{"compound": "tetragonal Sr4Zn intermetallic", "space_group": "I4/m, no. 87", "method": "r²SCAN", "volume [A^3/atom]": 44.7}
{"compound": "RbAlS2", "space_group": "C2/c", "method": "PBEsol+D3(BJ)+SOC", "calculated band-gap energy [eV]": 3.19}
{"compound": "monoclinic CoCu4 intermetallic", "space_group": "C2/m, no. 12", "method": "AM05", "net magnetic moment μ [μB per atom]": 0.30}
{"compound": "Ruddlesden-Popper O4Sr2Ti", "space_group": "I4/mmm, no. 139", "system": "under +1.2% shear between [110] and [001]", "method": "r2SCAN+D3(BJ)-ATM", "frequency of the lowest Γ-point optical mode (negative values denote imaginary frequencies) [cm⁻¹]": 119.8, "average high-frequency dielectric constant": 4.555, "directionally averaged long-wavelength refractive index": 2.134, "lab value": "unstrained O4Sr2Ti (I4/mmm): electronic permittivity = 4.5 (powder, infrared reflectivity fit)"}
{"compound": "rhombohedral Al4C3", "space_group": "R-3m, no. 166", "system": "+1.5% biaxial strain in (11-20), no Poisson relaxation", "method": "SCAN+rVV10", "strain-induced change in total energy [meV/atom]": 6.559, "half-trace of the in-plane stress tensor (compression negative) [GPa]": 6.052}
{"compound": "orthorhombic CHf3N3Ti", "space_group": "Pmmm, no. 47", "method": "DFT-LDA", "remark": "doubtful: it includes the strain energy of another functional's geometry", "ΔHf [eV per atom]": -1.94}
{"compound": "tetragonal Hf8Rh2AgAu intermetallic", "space_group": "I4/mmm, no. 139", "system": "-3% (110) biaxial strain", "method": "r2SCAN-L", "volume [A^3/atom]": 19.0}
{"compound": "β-W", "system": "-0.75% (001) biaxial strain", "method": "GGA-PBEsol", "density of states within about 0.2 eV of the Fermi energy [states/eV per atom]": 0.309, "strain-induced change in total energy [meV/atom]": 4.118, "half-trace of the in-plane stress tensor (compression negative) [GPa]": -5.582}